{"formula": "zinc-blende CdS", "sg": "F-43m", "xc": "r²SCAN", "bulk modulus [GPa]": 60, "experimental value": "CdS (P63mc): bulk modulus = 59 GPa"}
{"formula": "cubic BiMg2O4", "sg": "No. 227", "xc": "r²SCAN", "bulk modulus [GPa]": 134}
{"formula": "Fe6Ga2B", "sg": "Fm-3m", "xc": "r²SCAN", "bulk modulus [GPa]": 152}
{"formula": "SbPO2F6", "sg": "P-1", "xc": "r²SCAN+rVV10", "bulk modulus [GPa]": 16}
{"formula": "orthorhombic Na2TeO4", "sg": "No. 60", "xc": "r²SCAN", "bulk modulus [GPa]": 73}
{"formula": "orthorhombic HfMnSi", "sg": "No. 62", "xc": "r²SCAN", "bulk modulus [GPa]": 137}
{"formula": "rhombohedral TlBiSe2", "sg": "No. 166", "xc": "r²SCAN+rVV10", "bulk modulus [GPa]": 43, "experimental value": "bulk modulus = 35.1 GPa (powder, equation of state under pressure)"}
{"formula": "orthorhombic MnFeAl12", "sg": "No. 38", "xc": "r²SCAN", "bulk modulus [GPa]": 104}